Simulation summary

crystal; space group; method; remark; average volume per atom [A^3/atom]; observed
trigonal Cu₂Ni₇; P3̄1m; DFT-r2SCAN; doubtful; 11; -
MgSiSbAs; I212121; DFT-r2SCAN; -; 27; -
orthorhombic Bi₃Li₁₂Sb; Imm2; DFT-PBEsol; -; 20; -
triclinic Ga₃Al₅In₄P₆As₆; P1; DFT-r2SCAN; -; 23; -
IrPTe; Pca21; DFT-r2SCAN; -; 19; -
orthorhombic PbSn₃Ru₂; Fmm2; OFR2; -; 20; -
orthorhombic Na₃BaCa₂Sb₂Bi; Amm2; DFT-HSE06; -; 32; -
monoclinic Al₄Ga₃InAs₈; C2; DFT-r2SCAN; -; 23; -
tetragonal VY₂AsO₈; I4̄m2; DFT-r2SCAN; -; 13; -
monoclinic InSc₃Li₄Te₈; C2/m; DFT-HSE06; -; 26; -
orthorhombic PdIrLa; Imma; PET-OMAD-S (machine-learned potential); -; 19; -
tetragonal PbZnSe₂; P4/mmm; HISS; -; 24; -
cubic Pt₃NiTi₄Ge₄; P4̄3m; DFT-PBEsol; -; 17; -
hexagonal ruthenium(VI) oxide; P6₃22; DFT-r2SCAN; -; 10; -
monoclinic Sr₂SeI₂; C2/m; HSE06+D3; -; 40; -
monoclinic ZrHfAg₂Sc₂S₈; C2/m; DFT-PBEsol; -; 21; -
tetragonal MgFe₂MnN; P4/mmm; DFT-r2SCAN; -; 12; -
monoclinic AgCu₅O₂; Cm; BEEF-vdW; -; 13; -
monoclinic HgCdSSe; Cm; PET-OMAD-S (machine-learned potential); -; 27; -
rhombohedral Ni₂Co₃; R3̄m; DFT-PBEsol; -; 10; -
TaNbPd6; P-6m2; DFT-r2SCAN; -; 15; -
monoclinic copper germanium selenide; Cm; DFT-r2SCAN; -; 22; Cu2GeSe3 (Cc): volume 21.48 Å³/atom (293 K, diffraction)
orthorhombic Hf₈Sb₃As; Amm2; PET-MAD-S 1.6 (machine-learned potential); -; 21; -
trigonal Mg₄BC; P3m1; DFT-PBEsol; -; 15; -
orthorhombic ZrHfS; Imm2; PET-OMat-S (machine-learned potential); -; 20; -
orthorhombic Zn₂AuLa; Cmcm; DFT-r2SCAN; -; 21; -
tetragonal NbTaTi₂N₄; I4/mmm; DFT-r2SCAN; -; 10; -
Ag2ZnGeS4; Pmn21; DFT-HSE06; -; 22; -
ThCr2Si2-type Rh₂BaAs₂; -; DFT-PBEsol; -; 21; -
tetragonal SnNi₂La₂; P4/mbm; DFT-PBEsol; -; 21; -
hexagonal In₃Rh₂La₃; P6̄2m; DFT-r2SCAN; -; 26; -
rhombohedral LaCsTe₂; R3m; DFT-HSE06; -; 44; -